Calculated properties

| Crystal | Symmetry | System | Method | Calculated electronic band gap [eV] | experiment |
|---|---|---|---|---|---|
| Ir2Co3(001) surface | Immm, #71 | 6.5 Å thick | r2SCAN | 0.00 | - |
| Li3Al2(0001) surface | R-3m, #166 | 14.0 Å thick | rev-vdW-DF2 | 0.00 | - |
| ruthenium diboride | Pmmn, #59 | - | PBE | 0.00 | band gap = 0 eV (a metal, no gap) |
| Ga | Cmce | (010) surface, 11.6 Å film | r2SCAN+D3(BJ) | 0.00 | bulk Ga (Cmce): band gap = 0 eV (a metal, no gap) |
| WSeTe | P63mc, #186 | - | HSE06@PBE | 1.20 | - |
| tantalum nitride(10-11) surface | P-62m, #189 | 9.7 Å thick | PBEsol | 0.00 | bulk TaN (ε, hexagonal, P-62m): band gap = 0 eV (a metal, no gap) |
| ZnBi2Se4 | R-3m | sheet, 2 layers | PBE+D3(BJ) | 0.53 | - |
| PtCu2(010) surface | Immm, #71 | 9.2 Å thick | PBE | 0.00 | - |
| HgP4(010) surface | P21/c, #14 | 7.8 Å thick | LDA | 0.40 | - |
| ScIn3 | - | (111) thin film, around 13 angstroms thick, outermost indium swapped out for gallium | PBE | 0.00 | - |
| Mg2ZnO3 | - | (001) film, about 9 Å thick ({110} on the underlying cubic axes), with Cd for the outermost Mg | PBE | 0.21 | - |
| LuSi2NbO8 | I-4m2 | - | HSE06@PBE | 4.80 | - |
| GeSi2N4 | P21/m | (010) surface, 7.4 Å film | LDA | 0.96 | - |
| GaAl2P2As | P3m1 | - | HSE06@PBE | 2.06 | - |
| germanium(110) surface | I4/mmm, #139 | 12.2 Å thick hydrogen-passivated film | AM05 | 0.82 | - |
| marcasite-type osmium diphosphide(010) surface | Pnnm, #58 | 5.9 Å thick | HSE06 | 0.93 | bulk OsP2 (Pnnm): band gap = 1.2 eV (powder, 300 K, optical reflectance) |